Compound  Symmetry  System  Method  Remark  Result  observed
monoclinic niobium(V) oxide (Nb2O5)  C2/m  Ca_Nb center, site fraction 1/8  r²SCAN+rVV10  doubtful: it relaxed to a cell whose proportions differ from the given one's by over 8%  net spin moment of the cell 1 μB; largest spin moment on one atom 0.530 μB  -
NaFeSe2O8  C2/m  Cl substituting for O (site 3 of 3), 1 in 24  DFT-r2SCAN  -  net spin moment of the cell 14 μB; largest spin moment on one atom 3.941 μB  -
rhombohedral SrMg2Pt  R3m  Fe_Pt center, site fraction 1/8  DFT-HSE06  -  density of states within about 0.4 eV of the Fermi level 0.491 states/eV per atom; spin polarisation near the Fermi level -1.11 %; net spin moment of the cell 3.474 μB; largest spin moment on one atom 3.086 μB  -
YMn2GeSi  I4mm  -  DFT-r2SCAN  -  density of states within about 0.2 eV of the Fermi level 0.513 states/eV per atom; spin polarisation near the Fermi level -36.74 %; largest spin moment on one atom 2.392 μB  -
tetragonal silver aluminium selenide (AgAlSe2)  P42/m  Si_Al center, site fraction 1/8  r²SCAN+rVV10  -  calculated widest gap near the Fermi level 1.742 eV; calculated gap between filled and empty levels 0.374 eV  undoped AgAlSe2 (I-42d): band gap 2.55 eV
tetragonal Y2RuNi  P4/mmm  Hf_Y center, site fraction 1/16  N12  -  density of states within about 0.4 eV of the Fermi level 0.490 states/eV per atom  -
Hf2GeSb  R3m  -  DFT-PBEsol  -  density of states within about 0.4 eV of the Fermi level 0.513 states/eV per atom  -
ScTiIrNi  F-43m  (110) surface, 8.8 Å film  r²SCAN+rVV10  -  calculated band gap 0.00 eV  -